Computed values

compound; space group; case; method; remark; result; expt.
zinc blende copper(I) chloride; F-43m; -; DFT (PBE); -; "highest phonon at Γ with LO-TO splitting 175 cm⁻¹; LO phonon at Γ 175 cm⁻¹"; zone-centre LO phonon = 210 cm⁻¹ (from spacing of broad-band emission structure, low temperature, luminescence phonon structure)
rock-salt CsF; Fm-3m; -; rVV10; -; "elastic constant C33 58.5 GPa; elastic constant C44 7.0 GPa; elastic constant C66 7.0 GPa"; C44 = 7.58 GPa (rocksalt)
inverse spinel magnesium indium sulfide; Imma; -; DFT (PBEsol); in the model cell's axes, which needn't be the real crystal's; "elastic constant C11 122 GPa; elastic constant C12 38.5 GPa; elastic constant C13 62.5 GPa; elastic constant C33 91.9 GPa; elastic constant C44 37.8 GPa; elastic constant C66 14.6 GPa"; -
2H-MoSe2; P63/mmc; -; optB88-vdW, Reuss's bound, as under hydrostatic pressure; -; bulk modulus 37 GPa; bulk modulus = 45.7 GPa (2H, high-pressure X-ray diffraction)
Ni; Fm-3m; -; revPBE+D3; -; lattice constant a 3.463 Å; a = 3.52 Å
cubic perovskite calcium titanate; -; -; optB86b-vdW; -; lattice constant a 3.857 Å; a = 3.897 Å (cubic perovskite)
cubic Laves phase LaRu2; -; -; PBE0; -; "spin moment of La 0.00 μB; spin moment of Ru 0.00 μB"; -
ZnB12O14(OH)10; P2_1/c; -; r²SCAN+D4; -; calculated band gap 6.51 eV; -
body-centered cubic silver orthophosphate; -; -; BLYP; -; lattice constant a 6.204 Å; a = 6 Å (cubic, H2_1 type)
6H-B phase of Ba3NiSb2O9; -; -; BLYP; -; "lattice constant a 5.948 Å; lattice constant c 14.709 Å"; a = 5.837, c = 14.392 Å (diffraction)
β-dimolybdenum nitride; -; -; optB88-vdW; -; "elastic constant C33 384 GPa; elastic constant C44 45.9 GPa; elastic constant C66 146 GPa"; -
AlB2-type yttrium diboride; P6/mmm; -; HSE06 hybrid DFT; -; volume 12.0 Å³/atom; volume = 11.98 Å³/atom (diffraction)
Ga4SnS7; Pc; on the r2SCAN structure; mBJ; -; calculated band gap 3.14 eV; band gap = 3.1 eV (monoclinic)
1T-zirconium diselenide; -; -; r²SCAN+rVV10; -; "lattice constant a 3.788 Å; lattice constant c 6.183 Å"; a = 3.771, c = 6.148 Å (CdI2 type)
cubic Laves phase ScIr2; -; -; revPBE+D3; -; lattice constant a 7.306 Å; a = 7.348 Å (C15)
chromium(III) chloride; C2/m; -; r²SCAN+rVV10; -; "lattice constant a 5.962 Å; lattice constant b 10.322 Å; lattice constant c 6.082 Å; cell angle β 108.52 degrees"; a = 5.96, b = 10.319, c = 6.116 Å (monoclinic, powder, 293 K, neutron diffraction, on the paper's own axes)